First-principles data

When HfSiCSn in #156 (using the GeSiCSn cell parameters) is calculated with hybrid DFT (HSE06), the density of states within about 0.2 eV of the Fermi level is 0.122 states/eV per atom. When Al2GaN3 in #119 is calculated with DFT (PBEsol) (remark: without LO-TO splitting), the highest zone-center phonon frequency is 765 cm⁻¹. When Ta4Ti2N3 in #8 is calculated with LAK, the density of states within about 0.2 eV of the Fermi level is 0.291 states/eV per atom. We ran SevenNet-l3i5 (machine-learned potential) on Ti2Ta4C3 in #157 and found that its formation energy is -0.66 eV per atom. When carbon oxysulfide in #160 is calculated with r2SCAN+rVV10, the calculated band gap is 4.98 eV. We ran MACE-MPA-0 (machine-learned potential) on Cu3O in #162 and found that its formation energy is -0.24 eV per atom. We ran DFT (PBEsol) on In2PAs in P3m1 and found that its volume is 26.7 Å³ per atom. When LuY2Mg3 in #123 is calculated with hybrid DFT (HSE06), the volume is 27.3 Å³ per atom. We ran DFT (r2SCAN) on YRuP in P-62m and found that its volume is 17.0 Å³ per atom. When CuNiMg in #74 is calculated with TM, the density of states within about 0.2 eV of the Fermi level is 0.566 states/eV per atom. We ran hybrid DFT (HSE06) on Sn2InAg in #123 (remark: without LO-TO splitting) and found that its highest zone-center phonon frequency is 104 cm⁻¹. When Li3SbSe2S2 in #42 is calculated with hybrid DFT (HSE06), the calculated band gap is 2.68 eV. We ran SOGGA on KPH2 in #44 and found that its mean electron effective mass is 0.60 electron masses. We ran DFT (PBEsol) on Zn2KBO3Cl2 in #155 (+1.5% (0001) biaxial strain, out-of-plane dimension fixed) and found that its calculated band gap is 3.80 eV. When unstrained Zn2KBO3Cl2 (R32) is measured, the optical gap is 6.42 eV (UV absorption edge). We ran DFT (r2SCAN) on Al4NbMg in #216 and found that its density of states within about 0.2 eV of the Fermi level is 0.686 states/eV per atom, its shear modulus (Hill average) is 76.67 GPa, its Young's modulus (Hill average) is 186.8 GPa, its elastic constant C11 is 230.2 GPa, its elastic constant C12 is 50.37 GPa and its elastic constant C44 is 68.91 GPa. When BeSiSb2 in #122 is calculated with DFT (PBEsol), the bulk modulus is 62 GPa. We ran rVV10 on PtSeTe in P-3m1 (-2.25% uniaxial strain along [1-100], other dimensions held) and found that its lowest optical phonon at the zone centre (negative if imaginary) is 34.91 cm⁻¹. We ran GAM on SnNi2Nb in #225 and found that its calculated band gap is 0.00 eV. In experiments on SnNi2Nb (Fm-3m), the band gap is 0 eV (Heusler, a metal, no gap). We ran PBEsol on HSE06 bands + spin-orbit coupling on chalcopyrite AgInS2 in I-42d and found that its electron mobility at 300 K (mean over directions) is 485.7 cm²/(V s), its electron mobility at 300 K (in the basal plane) is 487.7 cm²/(V s), its electron mobility at 300 K (along c) is 481.8 cm²/(V s), its electron mobility at 300 K (in the strained plane, on average) is 487.7 cm²/(V s), its electron mobility at 300 K (normal to the strained plane) is 481.8 cm²/(V s) and its hole mobility at 300 K (mean over directions) is 38.92 cm²/(V s). In the lab, it shows an electron mobility of 150 cm²/(V s) (single crystal, 4e+15 carriers per cm³, n-type, annealed under minimum S or Se pressure), an electron mobility of 64 cm²/(V s) (single crystal, 4e+15 carriers per cm³, 295 K, Hall mobility, Hall effect) and an electron mobility of 150 cm²/(V s) (single crystal, 4e+15 carriers per cm³, n-type, annealed under S or Se deficiency). We ran DFT (PBEsol) on Pt3RuCa2 in #166 and found that its density is 11.79 g/cm³, its mean distance to the nearest neighbour is 2.805 Å, its lattice constant a is 5.371 Å, its lattice constant c is 12.96 Å and its mean distance from the Ru site to its 6 nearest neighbours is 2.658 Å. We ran DFT (r2SCAN) on CuRbCs4O2Te in #123 and found that its density is 4.216 g/cm³, its mean distance to the nearest neighbour is 2.683 Å, its lattice constant a is 5.982 Å, its lattice constant c is 9.247 Å and its mean distance from the Te site to its 12 nearest neighbours is 4.021 Å. We ran DFT (LDA) on Sn2Si3Ge3 in Pm (+2% uniaxial strain along [001], other dimensions held) and found that its calculated band gap is 0.00 eV. We ran optPBE-vdW on In2Cu2Co in #156 and found that its calculated band gap is 0.00 eV. We ran r2SCAN+D3(BJ)-ATM on BeMgH2F2 in #5 (remark: doubtful: it includes the strain energy of another functional's geometry) and found that its energy of mixing from BeHF and MgHF in the I212121 structure is -11.68 meV/atom. When BiKSe2 in #160 (under 1.5 GPa pressure) is calculated with DFT (LDA), the volume is 27.7 Å³ per atom. Experiment gives BiKSe2 (R-3m) at ambient pressure a volume of 30.22 Å³/atom (298 K, diffraction). When AlScN2 in #160 is calculated with DFT (r2SCAN), the calculated smallest direct gap is 3.207 eV. We ran DFT (r2SCAN) on face-centered cubic platinum and found that its bulk modulus is 274 GPa. In the lab, it shows a bulk modulus of 278 GPa. We ran SevenNet-l3i5 (machine-learned potential) on VWTa2P4 in #187 (remark: without LO-TO splitting) and found that its highest zone-center phonon frequency is 442 cm⁻¹. We ran hybrid DFT (HSE06) on Zn2Rb2OSe2 in #12 and found that its calculated band gap is 3.05 eV. When RhPd5 in P4/mmm (-2% biaxial strain in the (100) plane) is calculated with DFT (PBEsol), the density of states within about 0.2 eV of the Fermi level is 1.917 states/eV per atom, the energy relative to the unstrained cell is 11.05 meV/atom and the mean in-plane stress, positive in tension is -6.106 GPa. When Ga3InAs4 in #25 (biaxially strained by -1% in the (010) plane) is calculated with DFT (r2SCAN), the volume is 23.8 Å³ per atom. When Zn3AuPd2 in #123 is calculated with DFT (r2SCAN), the volume is 14.5 Å³ per atom.